DFT results

Calculations on rocksalt titanium mononitride with GFN1-xTB (tight binding) (remark: without LO-TO splitting) yield a top zone-centre optical mode of 286 cm⁻¹.
With HSE06@PBE, we obtain for MoWS2Te2 (space group Cm) (+0.75% biaxial strain in the (100) plane) a computed direct gap Eg,dir of 1.443 eV.
With LDA, we obtain for rocksalt indium(III) nitride a VRH shear modulus G of 109.8 GPa, a Young's modulus (Voigt–Reuss–Hill average) of 276.1 GPa, a C11 of 306.4 GPa, a C12 of 130.8 GPa and a C44 of 127.5 GPa.
Calculations on MgK2F2Cl2 (space group I4/mmm) with PBE0@PBE yield a computed direct gap Eg,dir of 7.556 eV.
Calculations on Mo3TaS8 (space group P-6m2) with vdW-DF-cx yield an electronic DOS in a window of about ±0.4 eV centered on the Fermi energy of 0.174 states/eV per atom.
Calculations on B1 cadmium telluride with PBE yield an electronic DOS in a window of about ±0.2 eV centered on the Fermi energy of 0.422 states/eV per atom and an average Fermi velocity of 5.301 10⁵ m/s.
Calculations on MoRb4S4 (space group P-43m) with LDA (remark: doubtful: it includes the strain energy of another functional's geometry) yield a formation energy from the elements of -0.9 eV atom⁻¹.
As measured, unstrained NbS2 (3-layer polytype, R3m) has a highest zone-centre phonon of 450 cm⁻¹ (Raman spectroscopy). With r2SCAN+rVV10, we obtain for niobium disulphide (NbS2) (space group P-3m1) (+2% biaxial strain in the (0001) plane) (remark: without LO-TO splitting) a top zone-centre optical mode of 387 cm⁻¹.
With r²SCAN, we obtain for Sn2STe (space group C2/m) a computed band gap Eg of 0.0 eV.
Calculations on MoGeO4 (space group Cmmm) with SevenNet-0 (machine-learned potential) (remark: doubtful: it relaxed to a cell whose proportions differ from the given one's by over 8%) yield a VRH shear modulus G of 62.84 GPa, a Young's modulus (Voigt–Reuss–Hill average) of 170.9 GPa, a Poisson's ratio (Voigt–Reuss–Hill average) of 0.360, a polycrystalline longitudinal sound velocity of 6.989 km s⁻¹, a polycrystalline transverse sound velocity of 3.268 km s⁻¹ and an elastic-constant Debye temperature TD of 493.4 K.
With BLYP, we obtain for NaAs (space group P212121) a VRH shear modulus G of 8.96 GPa, a Young's modulus (Voigt–Reuss–Hill average) of 23.44 GPa, a Poisson's ratio (Voigt–Reuss–Hill average) of 0.308, a polycrystalline longitudinal sound velocity of 3.233 km s⁻¹ and a polycrystalline transverse sound velocity of 1.704 km s⁻¹.
Calculations on Na4In2SbAs (space group P4/mmm) with PBEsol yield a formation energy from the elements of -0.2 eV atom⁻¹.
With SevenNet-l3i5 (machine-learned potential), we obtain for cubic rubidium nickel fluoride (space group Pm-3m) a bulk modulus K of 82 GPa.
With r²SCAN, we obtain for β-sodium bisulphate (+2.4% shear strain between [100] and [010]) an effective mass of electrons of 0.55 m0.
Calculations on AlGa5N2P4 (space group Cm) (-3% uniaxial strain along [010]) with PBEsol yield an energy difference ΔE with respect to the unstrained lattice of 7.966 meV per atom and a uniaxial normal stress (compression negative) of -5.101 GPa.
With rev-vdW-DF2, we obtain for SnOS (space group P3m1) (remark: without LO-TO splitting) a top zone-centre optical mode of 380 cm⁻¹.